Computed values

- ordered Cd0.125Hg0.125Zn0.75S (P3m1), +4.5% [11-20]/[1-100] shear strain: PBE calculated direct band gap 0.829 eV
- Nb4O5S5 (P-1): PBE formation energy -1.57 eV per atom
- Y3Ni13B2 (P6/mmm), +1.5% biaxial strain in the (0001) plane: LDA (VWN) calculated band gap 0.00 eV
- ordered ZnSn0.5Si0.5O3 (R3): PBE directionally averaged hole effective mass (harmonic mean) 2.865 mₑ
- ordered K0.5Rb0.5BiF4 (P2/m): r²SCAN calculated direct band gap 5.223 eV
- Li5HfNAs2 (P4/mmm): PBEsol DOS near E_F (about ±0.2 eV) 0.106 states/eV per atom, VRH shear modulus G 49.90 GPa, VRH Young's modulus 120.4 GPa, C11 134.6 GPa, C12 29.88 GPa, C13 18.02 GPa
- CsTlI2 (P4/mmm): HSE06@PBE calculated band gap 3.49 eV
- ordered Na0.5Li0.5Cl (P4/mmm): PBE lattice parameter a 3.863 Å, length of lattice vector c 5.457 Å, mass per unit volume 2.056 g cm⁻³, avg. NN distance r_NN 2.729 Å, d_min(Li–first shell) 2.729 Å, maximum first-shell bond length around lithium 2.732 Å
- silver indium chromium selenide (AgInCr4Se8) (F-43m), (111) biaxial strain, ε = -1.5%: PBEsol cell volume per atom 21.2 Å^3/atom
- BaHg intermetallic (Pm-3m): PBEsol mass per unit volume 8.241 g cm⁻³, avg. NN distance r_NN 3.536 Å, lattice parameter a 4.083 Å, average Ba-site bond length (8 nearest neighbors) 3.536 Å; vs observed: a = 4.133 Å (CsCl type)
- ZrTiSiGe (Pmm2): r²SCAN lattice parameter a 3.818 Å, b lattice parameter 7.462 Å, length of lattice vector c 4.819 Å, mass per unit volume 5.800 g cm⁻³, avg. NN distance r_NN 2.635 Å
- InNaO (P4/mmm), +2% biaxial strain in the (001) plane: rVV10 DOS near E_F (about ±0.2 eV) 0.227 states/eV per atom, ⟨v_F⟩ 5.286 10⁵ m/s, energy relative to the unstrained structure 3.015 meV/atom, mean in-plane stress σ_∥ (positive = tensile) 1.628 GPa
- titanium carbide (Ti8C5) (R-3m), (0001) biaxial strain, ε = -2.4%: PET-OMat-S (machine-learned potential) energy relative to the unstrained structure 18.40 meV/atom, mean in-plane stress σ_∥ (positive = tensile) -10.30 GPa
- orthorhombic Cu3AsS4, (001) biaxial strain, ε = +1.6%: PET-MAD-S 1.6 (machine-learned potential) cell volume per atom 18.6 Å^3/atom; vs observed: unstrained Cu3AsS4 (Pmn21): volume = 18.46 Å³/atom (diffraction)
- β-cristobalite silicon(IV) oxide (Fd-3m), (110) biaxial strain, ε = -1%: PET-OMAD-S+D3(BJ) (machine-learned potential) energy relative to the unstrained structure 2.596 meV/atom, mean in-plane stress σ_∥ (positive = tensile) -2.449 GPa
- Ti4C3N (Pm-3m): PET-OMAD-S (machine-learned potential) formation energy -1.23 eV per atom